When GeP [P63/mmc] is calculated with r2SCAN, the magnetic moment is 0.00 Bohr magnetons per atom.

We ran r2SCAN on AgPtTeO6 [C2/c] and found that its magnetic moment is 0.00 Bohr magnetons per atom.

We ran r2SCAN+rVV10 on Y4Te3Se4 [C2/m] and found that its magnetic moment is 0.00 Bohr magnetons per atom.

When BiGe3Te6 [P-1] is calculated with r2SCAN+rVV10, the magnetic moment is 0.00 Bohr magnetons per atom.

When Hf7Se [Fm-3m] is calculated with r2SCAN, the magnetic moment is 0.00 Bohr magnetons per atom.

When NaGaO2 [R-3m] is calculated with HSE06, the magnetic moment is 0.00 Bohr magnetons per atom.

When CaEuIn [Pnma] is calculated with r2SCAN, the magnetic moment is 0.00 Bohr magnetons per atom.

We ran r2SCAN on Cs2LiTbCl6 [Fm-3m] (remark: 4f moments left out) and found that its magnetic moment is 0.00 Bohr magnetons per atom.

We ran r2SCAN+D4 on Sc2Te5O13 [P-1] and found that its magnetic moment is 0.00 Bohr magnetons per atom.

When SrCaSi [Pnma] is calculated with HSE06, the magnetic moment is 0.00 Bohr magnetons per atom.

When TiPt12In3 [Im-3m] is calculated with r2SCAN, the magnetic moment is 0.00 Bohr magnetons per atom.

We ran r2SCAN on MgIr2B2 [Fddd] and found that its magnetic moment is 0.00 Bohr magnetons per atom.

We ran r2SCAN on Mg56GeSi7N48 [F222] and found that its magnetic moment is 0.00 Bohr magnetons per atom.

When Os3AlSi2 [P4/mmm] is calculated with r2SCAN, the magnetic moment is 0.00 Bohr magnetons per atom.

When SrRhSn4 [I4/mcm] is calculated with r2SCAN+rVV10, the magnetic moment is 0.00 Bohr magnetons per atom.

We ran r2SCAN on Ra2Ti3Ta4O18 [P21/c] and found that its magnetic moment is 0.00 Bohr magnetons per atom.

We ran r2SCAN+rVV10 on LiRhAl2 [Fm-3m] and found that its magnetic moment is 0.00 Bohr magnetons per atom.

We ran r2SCAN on Cu2PS4 [I-4] and found that its magnetic moment is 0.12 Bohr magnetons per atom.

When Li3CuNb8O22 [P1] is calculated with r2SCANh, the magnetic moment is 0.00 Bohr magnetons per atom.

When UAuSb2 [P4/nmm] is calculated with r2SCAN+rVV10 (remark: the magnetic order is undecided), the magnetic moment is 0.66 Bohr magnetons per atom. When it is measured, the saturation moment per atom is 0.2 μB (1.9 K, spontaneous magnetization).

When Sc2MgN [P63/mmc] is calculated with PBEsol, the magnetic moment is 0.00 Bohr magnetons per atom.

We ran r2SCAN+rVV10 on Na15Ba12RhAs16 [P1] (remark: the magnetic order is undecided) and found that its magnetic moment is 0.00 Bohr magnetons per atom.

We ran revTPSS on CaCo2As2 [I4/mmm] (remark: the magnetic order is undecided) and found that its magnetic moment is 0.26 Bohr magnetons per atom.

When Cs2Pd2Hg [R-3m] is calculated with r2SCAN (remark: the magnetic order is undecided), the magnetic moment is 0.06 Bohr magnetons per atom.